Calculated properties

When sodium lutetium fluoride (NaLuF4) [P3] is calculated with HSE06, the calculated band gap is 9.57 eV.
We ran G₀W₀@r2SCAN, with spin-orbit coupling where it matters, averaged at 300 K, over all directions on Th2GeO6 [Ccce] (start: r²SCAN, carriers: holes) and found that its avg. m_h* at the G0W0 level is 2.60 mₑ.
When ordered TiTa0.5Nb0.5O4 [P1] is calculated with HSE06, on the structure from r2SCAN+U, of the electrons alone, at long wavelengths, the refractive index is 2.270 and the birefringence is 0.131.
We ran r2SCAN on CeHfGeO6 [P312] and found that its bulk elastic modulus is 180 GPa.
When As3Te4 [R-3m] is calculated with vdW-DF-cx, the crystallographic density D_x is 6.58 g/cm³, the signed distance to the hull of all other phases (positive above) is 45 meV/atom and the electronic density of states at the Fermi level N(E_F) is 0.50 per eV per atom.
When magnesium bismuthate (Bi2MgO6) [P42/mnm] is calculated with Boltzmann equation in r2SCAN, the fraction of the phonon thermal conductivity carried by interband tunneling at 300 K (r2SCAN BTE) is 1.83 %, the maximum-to-minimum directional phonon thermal conductivity ratio at 300 K from the r²SCAN functional is 1, the κ_lat along the lowest-conductivity axis (T = 300 K, r²SCAN) is 13.26 W/(m K), the r2SCAN average phonon linewidth-to-frequency ratio at 300 K is 1.2 % and the average lattice thermal conductivity at 300 K from the Boltzmann transport equation with r2SCAN is 13.44 W/(m K).
When Ga2HfS4 [P3m1] (temperature: 300) is calculated with Boltzmann equation in r2SCAN+rVV10, the average lattice thermal conductivity at 300 K from the Boltzmann transport equation with r2SCAN is 17.99 W/(m K), the κ_lat along the lowest-conductivity axis (T = 300 K, BTE, r²SCAN) is 0.97 W/(m K), the lattice thermal conductivity anisotropy κ_max/κ_min at 300 K (dispersion-corrected r2SCAN) is 27.3, the mode-averaged phonon linewidth normalized by frequency at 300 K in r2SCAN with van der Waals corrections is 1.9 % and the fraction of the phonon thermal conductivity carried by interband tunneling at 300 K (r2SCAN BTE) is 0.00 %.
When Pd6Au2O9 [C2/c] is calculated with r2SCAN, the crystallographic density D_x is 8.72 g/cm³, the cohesive energy (E_coh) is 3.77 eV/atom and the electronic density of states at the Fermi level N(E_F) is 0.105 per eV per atom.
When Rb3K3BaHfNb6O21 [P1] is calculated with r2SCAN, the ion-clamped dielectric constant (r²SCAN) is 4.84.
When yttrium scandate (YScO3) [P63cm] is calculated with r2SCAN, the formation energy per atom is -3.84 eV/atom.
When perovskite dysprosium cobaltite is calculated with r2SCAN+U, the crystallographic density D_x is 8.77 g/cm³.
When Zr2Nb3In [P4/mmm] is calculated with r2SCAN, the crystallographic density D_x is 7.86 g/cm³, the signed distance to the hull of all other phases (positive above) is 53 meV/atom, the cohesive energy (E_coh) is 5.63 eV/atom and the electronic density of states at the Fermi level N(E_F) is 1.00 per eV per atom.
When AlSi3C3N [P3m1] is calculated with HSE06, the formation energy per atom is -0.56 eV/atom.
We ran r2SCAN on Ge2ON2 [P-62m] and found that its calculated band gap is 3.21 eV.
When VRuIr6 [Pm-3m] is calculated with r2SCAN (remark: the magnetic order is undecided), the largest atomic magnetic moment is 0.43 Bohr magnetons, the μ_0M_s is 0.05 T, the magnitude of the spin polarization at the Fermi level is 7 % and the energy change from FM to the most stable non-FM ordering is 2 meV per magnetic atom.
We ran r2SCAN on the (100) surface of Cs2ICl5 [P21/m] and found that its surface formation energy is 0.11 J/m2.
When NiCuAl2 [Fm-3m] is calculated with r2SCAN, the r2SCAN resistivity of a square wire of width 8 nm at 300 K is 15.5 μΩ·cm.
We ran r2SCAN on Mo2O5Cl2 [Cmc21] and found that its volume is 18.4 Å³/atom.
We ran r2SCAN on cobalt triantimonide (CoSb3) [Im-3] and found that its magnetic moment per atom is 0.00 μB per atom.
We ran r2SCAN on Ba4TiTa3O12 [P4/mmm] and found that its spectral width of the transparent region above the lowest plasmon frequency is 2.60 eV, its width of the photon-energy interval showing hyperbolic behaviour is 0.00 eV, its metric chroma (C*) is 30, its lightness L* is 24, its CIELAB red–green component is 30 and its CIE 1976 colour parameter b* is -4.
We ran r2SCAN's bands fitted to HSE06's (with spin-orbit coupling) on Ti3Nb3SbTe13 [R3m] (temperature: 600, bands: hse06, doping: 21) and found that its signed HSE06+SOC energy gap of the underlying bands (negative = overlap) is 0.86 eV.
As measured, KNbO3 (Amm2) has an electronic permittivity of 4.69. When rhombohedral potassium niobate is calculated with r2SCAN, the ion-clamped dielectric constant (r²SCAN) is 4.87.
Experiment gives FeF3 (Fd-3m) a volume of 17.20 Å³/atom (diffraction). When iron(III) fluoride (FeF3) [Fd-3m] is calculated with r2SCAN+U, the volume is 17.4 Å³/atom.
When ThHTe [P4/nmm] is calculated with r2SCAN, the rigidity modulus is 34 GPa and the Young's modulus (Y) is 89 GPa.